First-principles data

Measurements on MoNi3 (Pmmn) find a volume of 11.90 Å³/atom (diffraction).
Task: estimate the DFT-r2SCAN result for D022 MoNi₃.
Answer: volume 11.6 Å³/atom

Task: estimate the rSCAN result for barium niobium gold arsenide (BaNbAuAs₂) (space group I4̄m2, tetragonal) (at the lattice parameters of BaNbNiAs₂).
Answer: density of states within about 0.2 eV of the Fermi level 0.832 states/eV per atom

Q: What does HISS give for VSSe (space group P3m1, trigonal) (at the lattice parameters of HfSSe)?
A: The largest spin moment on one atom is 1.806 μB.

Q: What does HSE06+D3(BJ) give for ZrOHI (space group R3̄m, rhombohedral)?
A: The calculated smallest direct gap is 3.178 eV, the hole mass (harmonic mean over directions) is 0.475 m_e, the shear modulus (Hill average) is 36.51 GPa, the Young's modulus (Hill average) is 91.99 GPa, the elastic constant C11 is 195.8 GPa and the elastic constant C12 is 52.33 GPa.

Q: What does MGGAC give for thallium thorium tin sulfide (Tl₂ThSnS₄) (space group P2/m, monoclinic) (remark: doubtful)?
A: The hole mass (harmonic mean over directions) is 0.349 m_e.

Q: What does DFT-HSE06 give for LiHfPtIn intermetallic (space group F4̄3m, cubic) (at the lattice parameters of LiHfPtAl)?
A: The calculated band gap is 1.75 eV.

Task: estimate the DFT-r2SCAN result for NbFePt₂ intermetallic (space group P4/mmm, tetragonal).
Answer: density of states within about 0.2 eV of the Fermi level 0.859 states/eV per atom, mean Fermi velocity 2.585 10⁵ m/s, spin polarisation near the Fermi level -4.68 % and largest spin moment on one atom 2.589 μB

Q: What does DFT-PBEsol give for ordered Zn₀.₅Hg₀.₅Se₀.₅Te₀.₅ (space group P3m1, trigonal) (biaxial ε_∥ = -3%, (001) plane)?
A: The lowest optical phonon at the zone centre (negative if imaginary) is 18.40 cm⁻¹.

Experiment gives Zr2Co (I4/mcm) a volume of 18.62 Å³/atom (diffraction).
Task: estimate the DFT-r2SCAN result for Zr₂Co intermetallic (space group I4/mcm, tetragonal).
Answer: volume 18.4 Å³/atom

Q: What does SCAN give for Y₃Mg₂Al intermetallic (space group P4/mmm, tetragonal)?
A: The calculated band gap is 0.00 eV.

Q: What does SCAN give for ruthenium gallium germanide (RuGaGe) (space group F4̄3m, cubic)?
A: The density of states within about 0.2 eV of the Fermi level is 0.526 states/eV per atom and the mean Fermi velocity is 7.430 10⁵ m/s.

Task: estimate the DFT-HSE06 result for bismuth indium oxide (Bi₃InO) (space group Pm3̄m, cubic).
Answer: formation energy 0.03 eV/atom

Task: estimate the r2SCAN+D3(BJ) result for calcium bismuth sulfide (CaBi₂S₄) (space group R3̄m, rhombohedral).
Answer: hole mass (harmonic mean over directions) 0.848 m_e

Experiment gives unstrained SiO2 (P3121) a volume of 12.62 Å³/atom (diffraction).
Task: estimate the SCAN+rVV10 result for alpha-quartz silica (biaxial ε_∥ = +1%, (0001) plane).
Answer: volume 12.5 Å³/atom

Q: What does DFT-r2SCAN give for MoW5Pt2 (space group C2/m)?
A: The mean distance from Mo to its 12 nearest neighbours is 2.823 Å and the mean distance from W to its 12 nearest neighbours is 2.829 Å.

Q: What does B3PW91 give for ordered Hf₀.₅Ti₀.₅GeO₄ (space group I4̄, tetragonal)?
A: The calculated band gap is 4.56 eV.

Q: What does MACE-MPA-0 (machine-learned potential) give for ZnLaYAl intermetallic (space group F4̄3m, cubic)?
A: The formation energy is -0.37 eV/atom.

Q: What does DFT-PBEsol give for ordered Mg₀.₄Cd₀.₆Te (space group R3m, rhombohedral) (remark: without LO-TO splitting)?
A: The highest zone-center phonon is 270 cm-1.

Task: estimate the HISS result for Ir2Si (space group P-62m).
Answer: lowest optical phonon at the zone centre (negative if imaginary) -97.75 cm⁻¹

Q: What does DD-r2SCANH give for Sr₃Zn₃BiAs₂H₃ (space group R3, rhombohedral)?
A: The calculated smallest direct gap is 1.916 eV.

When MnNi3 (Cu3Au type, ordered, Pm-3m) is measured, the ordered moment is 3.18 μB (for Mn, 298 K, neutron diffraction).
Task: estimate the DFT-PBEsol result for MnNi₃ intermetallic (space group R3̄m, rhombohedral).
Answer: density of states within about 0.4 eV of the Fermi level 1.138 states/eV per atom, spin polarisation near the Fermi level 17.39 % and largest spin moment on one atom 3.063 μB

Task: estimate the PET-OMat-S (machine-learned potential) result for magnesium tin telluride (MgSn₅Te₆) (space group C2/m, monoclinic).
Answer: bulk modulus 39 GPa

Task: estimate the DFT-PBEsol result for InFeB₂O₆ (space group R3̄, rhombohedral) (uniaxially strained by +2% along [112̄0]) (remark: not the ground state).
Answer: magnetic moment 0.50 μB/atom

Task: estimate the HSE06+D3(BJ) result for NbOIBr (space group P1).
Answer: electron effective mass 0.91 m_e

Q: What does PET-OMat-S (machine-learned potential) give for C15 NbCr₂ (+2.4% strain along the [110] axis, no transverse cell relaxation) (remark: without LO-TO splitting)?
A: The highest zone-center phonon is 370 cm-1.

Task: estimate the DSH result for magnesium titanium oxide (Mg₆TiO₈) (space group Fm3̄m, cubic) (uniaxially strained by +1.5% along [001]).
Answer: calculated smallest direct gap 7.739 eV

Task: estimate the GW (G0W0@HSE06) result for ordered Cs₀.₅K₀.₅HS (space group Pm, monoclinic).
Answer: calculated band gap 5.78 eV

Q: What does DFT-PBEsol give for Hf4Sn2Bi5Sb (space group Fmm2)?
A: The bulk modulus is 87 GPa.

Task: estimate the AM05 result for Ag₂TeI₄ (space group I4/m, tetragonal).
Answer: bulk modulus 3 GPa

Q: What does PBEsol+DMFT give for LaYMn₂Fe₂P₄ (space group C222, orthorhombic)?
A: The calculated band gap is 0.00 eV.

Task: estimate the DFT-HSE06 result for lead bismuth tin oxide (PbBi₂SnO₆) (space group R3, rhombohedral).
Answer: density 8.633 g/cm³, mean distance to the nearest neighbour 2.154 Å, lattice constant a 6.029 Å, lattice constant c 15.40 Å and mean distance from the Sn site to its 6 nearest neighbours 2.102 Å

Q: What does DFT-PBEsol give for Ca3GaO (space group Pm-3m) (+0.8% biaxial strain in the (001) plane) (remark: doubtful: the k-mesh, or the interpolation on it, may be too coarse; without LO-TO splitting)?
A: The highest zone-center phonon is 313 cm-1.